Calculated properties

According to HISS, Fe2Co4NiPtB4 (Amm2) has a net spin moment of 1.05 μ_B/atom.
According to HSE03, GdTeCl (No. 129) has a net spin moment of 2.33 μ_B/atom.
According to r2SCAN, BaCuO$_2$ (No. 63) has a net spin moment of 0.25 μ_B/atom.
At the LDA level, GdNi$_2$B$_2$C (No. 139) shows a net spin moment of 1.16 μ_B/atom. As measured, GdNi2B2C (I4/mmm) has a saturation moment per atom of 1.2 μB (single crystal, in a saturating field, 1.5 K, extraction magnetometry).
At the PBEsol level, Zr$_3$Co$_6$Al$_2$In (No. 71) shows a net spin moment of 0.25 μ_B/atom.
According to WC, TaNiCo4 (F-43m) has a net spin moment of 0.68 μ_B/atom.
At the TASK level, Mn$_2$GeSe$_4$ (No. 121) shows a net spin moment of 0.00 μ_B/atom.
According to PBEsol, Co$_4$Si (No. 87) has a net spin moment of 0.85 μ_B/atom.